r2SCAN predicts that SrAg₂PbCl₆ (strontium silver lead chloride) (No. 148) (at 4.5 GPa) has a volume of 25.1 Å³/atom.
HSE06 gives high-pressure clinoenstatite (magnesium metasilicate) (No. 15) (-2.25% biaxial strain in the (001) plane) a longest distance from O to its first shell of neighbours of 1.678 Å and a strain normal to the (001) plane of 0.866 %.
HISS predicts that B1 cadmium monoxide has a calculated band gap of 1.87 eV. Measurements on CdO (Fm-3m) find an optical gap of 2.3 eV.
BLYP predicts that Tl₃AsO₄ (thallous arsenate) (No. 173) has a calculated smallest direct gap of 2.825 eV.
vdW-DF3-opt2 predicts that NbNi (P4/mmm) has a volume of 14.0 Å³/atom.
SevenNet-0 (machine-learned potential) predicts that CaScCu2Al2 (P-3m1) has a volume of 19.1 Å³/atom.
LDA gives LaY₃Te₄F₄ (No. 10) (remark: doubtful: it includes the strain energy of another functional's geometry) a formation energy of -2.62 eV/atom.
PBEsol+SOC predicts that AgAlSe₂ (silver aluminium diselenide) (No. 194) has a calculated smallest direct gap of 0.907 eV. Measurements on AgAlSe2 (I-42d) find a band gap of 2.55 eV.